Simulation summary

## ordered Cd0.5Zn0.5Se0.25S0.75 (C2)
DFT-HSE06 results
calculated energy band gap: 2.41 eV

## Sc5Pt3 (P63/mcm)
r2SCAN+rVV10, with independent particles results
k_film(365 nm): 2.00
refractive index n of the film at 365 nm: 2.75

## CuIn3Se5 (C2221)
DFT-r2SCAN results
shear elastic modulus: 19 GPa
Young's modulus of elasticity: 48 GPa

## Ge2TeS (P21/m), (100) surface
DFT-r2SCAN results
surface energy σ: 0.04 J m⁻²

## SrMnO2I (Cmcm), temperature: 300, mass of: I, mass: 35.5
Boltzmann equation in r2SCAN+U, with I's mass set to 35.5 results
remark: without scattering by spins
average lattice thermal conductivity at 300 K (BTE, r2SCAN+U) with the atomic mass of one element changed: 5.23 W/(m K)
lattice thermal conductivity along the most conductive direction at 300 K from the Boltzmann transport equation (r2SCAN+U, atomic mass of one element changed): 9.30 W/(m K)
minimum over directions of the lattice thermal conductivity κ_l at 300 K from r2SCAN+U Boltzmann transport with mass substitution on one element: 1.49 W/(m K)
lattice thermal conductivity anisotropy ratio κ_max/κ_min at 300 K (BTE, r2SCAN+U, one element's mass changed): 6.26
directionally averaged lattice thermal conductivity of the isotopically pure crystal at 300 K from the Boltzmann transport equation using r²SCAN+U, with an altered atomic mass for one element: 5.24 W/(m K)
lattice thermal conductivity along the a axis at 300 K from the Boltzmann transport equation using r²SCAN+U, with the mass of one element altered: 4.91 W/(m K)

## CuHgSI (Pna21)
r2SCAN+rVV10 results
mean atomic volume: 25.9 Å^3/atom
measured: volume 26.11 Å³/atom (diffraction)

## Y5Sc4Ga4 (I4/m)
r2SCAN, with independent particles results
k_film(193 nm): 2.13
refractive index n of the film at 193 nm: 1.54

## PdCd2Ga (P63/mmc)
DFT-r2SCAN results
formation enthalpy: -0.33 eV atom⁻¹

## AgGe2Te3 (P-1), temperature: 300, mass of: Ag, mass: 23.0
Boltzmann equation in r2SCAN+rVV10, with Ag's mass set to 23 results
mean phonon Γ/ω at 300 K (r2SCAN BTE, atomic mass of one species altered): 19.18 %

## DyAgSi (P-62m)
DFT-r2SCAN results
ρ: 8.34 g/cm3
energy above the convex hull of competing phases: -43 meV/atom
DOS at the Fermi level: 0.13 per eV per atom

## Ba2IrO5 (Pnma)
DFT-r2SCAN results
maximum on-site magnetic moment: 1.02 μB
J_s: 0.00 T
ferromagnetic stabilization energy relative to the lowest competing magnetic order: -61 meV per magnetic atom

## GaAl4Sb5 (Imm2)
DFT-HSE06 results
calculated E_g^dir: 1.85 eV
measured: Al0.8Ga0.2Sb (alloy, F-43m): band gap 1.49 eV (300 K, cast ingot, p-type 8.6e17 to 2.8e18 cm-3, optical)

## L12 Fe3Ni
DFT-r2SCAN results
formation enthalpy: 0.02 eV atom⁻¹

## TlYTe2 (R-3m), temperature: 900, carriers: electrons, doping: 19
phonons at Γ and the response to a field (r2SCAN+rVV10) results
static dielectric constant ε_s (AMSET input): 19.7
polar phonon effective energy ħω_eff: 16 meV

## In3S (R-3m)
r2SCAN+rVV10 results
net spin moment: 0.00 Bohr magnetons per atom

## Bi4GeSe7(10-14) surface (P-3m1)
DFT-r2SCAN results
surface energy σ: 0.29 J m⁻²

## Sr2Au6Ge3(10-11) surface (P-62m)
DFT-r2SCAN results
surface energy σ: 0.81 J m⁻²

## Y2ZrO5 (Pnma)
DD-RSH-CAM with spin-orbit coupling results
calculated DD-RSH-CAM minimum direct gap minus fundamental gap: 0.00 eV

## HfPtSn (F-43m)
r2SCAN+rVV10 results
ρ: 12.93 g/cm3
energy above the convex hull of competing phases: -221 meV/atom
atomisation energy per atom: 6.51 eV atom⁻¹

## Ca3ZnTe4 (P-43m)
DFT-r2SCAN results
electronic dielectric constant: 4.72

## Co3PtO6 (P2/m)
r2SCAN with the gap of HSE06, with independent particles results
k_film(365 nm): 1.13
refractive index n of the film at 365 nm: 3.17

## TlPt2S3 (P-3m1)
DFT-HSE06 results
formation enthalpy: -0.56 eV atom⁻¹

## SrIr2P2 (P3221)
r2SCAN+rVV10 results
ρ: 9.63 g/cm3
energy above the convex hull of competing phases: -96 meV/atom
atomisation energy per atom: 5.84 eV atom⁻¹

## Ca2NiPd2 (Immm)
DFT-r2SCAN results
shear elastic modulus: 31 GPa
Young's modulus of elasticity: 83 GPa